First-principles data

When YScTa$_2$O$_8$ in P2 is calculated with DFT (LDA), the volume is 11.5 Å³/atom.

We ran DFT-PBEsol on TaV$_2$CN$_2$ in P3m1 and found that its volume is 9.4 Å³/atom.

We ran PET-MAD-S 1.6 (machine-learned potential) on Hf3CN2 in P-3m1 and found that its volume is 12.0 Å³/atom.

When Mg$_8$Sn$_3$Si in Pm-3m is calculated with DFT-PBE, the volume is 25.0 Å³/atom.

When Li (lithium metal) in Im-3m is calculated with DFT-PBE, the volume is 20.2 Å³/atom. As measured, it has a volume of 21.61 Å³/atom (293 K, diffraction).

When CdGeN$_2$ (cadmium germanium nitride) in R-3m is calculated with PET-MAD-S 1.6 (machine-learned potential), the volume is 10.9 Å³/atom.

We ran DFT-r2SCAN on Hf$_3$ZrN$_4$ in Pm-3m and found that its volume is 11.7 Å³/atom.

We ran DFT (LDA) on MgAgSb (magnesium silver antimonide) in F-43m (at 3 GPa) and found that its volume is 21.1 Å³/atom. Experiment gives MgAgSb (I-4c2) at ambient pressure a volume of 22.27 Å³/atom (diffraction).